Within DFT-HSE06, MgBi2F8 in C2/m is found to have a calculated electronic band gap of 6.4 eV.
Within DFT-PBEsol, wurtzite-derived magnesium germanium nitride is found to have a calculated electronic band gap of 2.7 eV. Experimentally, MgGeN2 (Pna21) has a band gap of 4.28 eV (film, optical transmittance).
HgZn4SeTe4 in Cm was studied in Stillinger-Weber (force field), where its K_0 equals 57 GPa.
Within SOGGA, CaGa2P2O7 in R32 is found to have a mean electronic dielectric constant ε_∞ of 3.195, a mean long-wavelength refractive index of 1.788 and an optical birefringence (extraordinary minus ordinary) of -0.075.
Within DFT-PBEsol, W3S8O in Cmmm is found to have a DOS within ~0.4 eV of E_F of 0.501 states/eV per atom, a G_VRH of 44.37 GPa, a Young's modulus (Voigt–Reuss–Hill average) of 112.8 GPa, a largest normal-mode wavenumber at the simulation cell's Brillouin-zone center of 522.9 cm⁻¹, a ν (Hill average) of 0.272 and a longitudinal wave velocity of the polycrystalline aggregate of 5.686 km s⁻¹.
AgIO3 in R3m was studied in G0W0+BSE, where its lowest direct exciton binding energy equals 1.027 eV.
Within SevenNet-0 (machine-learned potential), V3Mo5 in P4/mmm (under biaxial strain of -0.5% in the (001) plane) is found to have a mean atomic volume of 15 Å³ per atom.
Sc2SeTe2 in R-3m was studied in r²SCAN+rVV10, where its G_VRH equals 22.41 GPa, its Young's modulus (Voigt–Reuss–Hill average) equals 54.72 GPa, its second-order elastic constant C11 equals 88.54 GPa, its second-order elastic constant C12 equals 20.86 GPa and its second-order elastic constant C13 equals 12.18 GPa.
Within PET-OMat-S+D3(BJ) (machine-learned potential), bismuthinite (Bi2S3) in Pnma (-2.4% uniaxial strain along [001]) is found to have a mean atomic volume of 24 Å³ per atom. When unstrained Bi2S3 (Pnma) is measured, the volume is 24.91 Å³/atom (diffraction).
Within DFT-HSE06, HInO2 in R3m is found to have a calculated minimum vertical band gap of 3.928 eV. Measurements on HInO2 (Pmn21) find an optical gap of 3.7 eV (at an unstated temperature, by diffuse reflectance, on a powder).
CaMgRb2I6 in Pm was studied in r²SCAN+rVV10, where its calculated minimum vertical band gap equals 3.494 eV.
Within DFT (LDA), Zr3Au in P4/mmm is found to have a DOS within ~0.2 eV of E_F of 0.695 states/eV per atom and an average Fermi velocity of 3.161 10⁵ m/s.
Within HISS, ordered Cd0.2Zn0.8S in R3m (remark: without LO-TO splitting) is found to have a maximum zone-center phonon frequency (no LO-TO splitting) of 357 cm⁻¹.
Within rVV10, Mg2Al2S2Se3 in P-3m1 is found to have a hole effective mass (harmonic mean over directions) of 0.528 m_0, a G_VRH of 21.91 GPa, a Young's modulus (Voigt–Reuss–Hill average) of 55.93 GPa, a second-order elastic constant C11 of 97.45 GPa and a second-order elastic constant C12 of 33.65 GPa.
Within N12, Ga2AlAs3 in I-4m2 (+2% biaxial strain in the (001) plane) is found to have a strain energy per atom of 5.944 meV/atom and a ⟨σ_∥⟩ (tension positive) of 2.197 GPa.
Within DFT-HSE06, Sc2SeO in R-3m is found to have a mean atomic volume of 15 Å³ per atom.
Within HISS, K2NaLiZn2Se4 in C222 is found to have a calculated minimum vertical band gap of 2.961 eV.
Within WC, PdGa2F6 in Fm-3m is found to have a calculated minimum vertical band gap of 1.343 eV.
HfNbCr4 in F-43m (+3% biaxial strain in the (110) plane) was studied in MACE-MPA-0 (machine-learned potential) (remark: without LO-TO splitting), where its maximum zone-center phonon frequency (no LO-TO splitting) equals 284 cm⁻¹.
Within DFT-PBEsol, Ga3AlN3P in R3m (remark: doubtful: the gap is so narrow that the bands may be inverted) is found to have a m_e* of 0.23 m_0.
HfTi4S4Se6 in P3m1 (-2.4% uniaxial strain along [1-100]) was studied in r²SCAN+D3(BJ), where its mean atomic volume equals 21 Å³ per atom.
Within DFT-r2SCAN, SnGeSiO6 in P312 (under biaxial strain of -3% in the (0001) plane) (remark: doubtful: two programs disagree under PBEsol) is found to have a strain energy per atom of 30.38 meV/atom.
Within BEEF-vdW, Mg4Sc4ZnNi in Cmmm is found to have a DOS within ~0.2 eV of E_F of 0.875 states/eV per atom.
Li2BaCaSb2 in P-3m1 was studied in HSEsol+SOC, where its calculated minimum vertical band gap equals 1.113 eV.
InSeO3F in P21/m was studied in DFT-HSE06, where its mean atomic volume equals 15 Å³ per atom.
Cd2HgSe3 in Cc (under biaxial strain of -1.5% in the (001) plane) was studied in MACE-MPA-0 (machine-learned potential), where its mean atomic volume equals 30 Å³ per atom.
Within DFT-PBEsol, MgTiRhAl in F-43m is found to have a second-order elastic constant C44 of 104.0 GPa, a ν (Hill average) of 0.300, a longitudinal wave velocity of the polycrystalline aggregate of 6.341 km s⁻¹, a polycrystalline transverse sound velocity of 3.390 km s⁻¹ and a θ_D from elastic constants of 458.0 K.
Within DFT-PBEsol, HfZn2 in P6/mmm is found to have a mean atomic volume of 16 Å³ per atom. Experimentally, HfZn2 (Fd-3m) has a volume of 16.34 Å³/atom (diffraction).
Hf3TiIn in Imm2 was studied in DFT-r2SCAN (remark: without LO-TO splitting), where its maximum zone-center phonon frequency (no LO-TO splitting) equals 218 cm⁻¹.
Within DFT-r2SCAN, Ga2BN2P in Imm2 (uniaxially strained by +1% along [001]) is found to have a mean atomic volume of 12 Å³ per atom.
Within DFT-PBEsol, NaCu2PSe4 in I-42m is found to have a mean atomic volume of 22 Å³ per atom.
RbLi2AsBr6 in R-3 was studied in PET-OMat-S (machine-learned potential) (remark: without LO-TO splitting), where its maximum zone-center phonon frequency (no LO-TO splitting) equals 271 cm⁻¹.